Simulation summary

With r2SCAN+U fit to orders, we obtain for CoAsO4 (Cmcm) (transition: Néel) a molecular-field Néel point (fit to ordered spin states) of 129 K, a Weiss constant from a fit to ordered spin states of -65 K, a spin-wave bandwidth from exchange constants fitted to magnetic orderings of 27 meV and a magnon speed from a fit to the energies of magnetic configurations of 7.6 km/s.
With r2SCAN+U+rVV10, we obtain for YCrO4 (I41/amd) a V/N of 13 Å³ per atom. Experimentally, it has a volume of 13.17 Å³/atom (diffraction).
Calculations on MgH2F4 (P21/c) (orbitals: F H Mg) with r2SCAN+rVV10 yield a F p-orbital character of the CBM in the freestanding monolayer of 4 %, a relative H-s weight at the conduction band edge of the isolated layer of 21 % and a relative Mg-s weight at the conduction band edge of the isolated layer of 45 %.
With HSE06, we obtain for Fe5Se6 (Pmm2) a calculated bandgap energy of 1.1 eV.
With r2SCAN, we obtain for NpOs2Al (Fm-3m) a V/N of 17 Å³ per atom.
With r2SCAN, we obtain for LaAuS2 (R-3m) a net spin moment of 0.0 μ_B/atom.
Calculations on Rb4OsO4 (C2/m) with r2SCAN yield a net spin moment of 0.0 μ_B/atom.
Calculations on LiHgVO4 (Ima2) with r2SCAN yield a formation enthalpy of -1.9 eV/atom.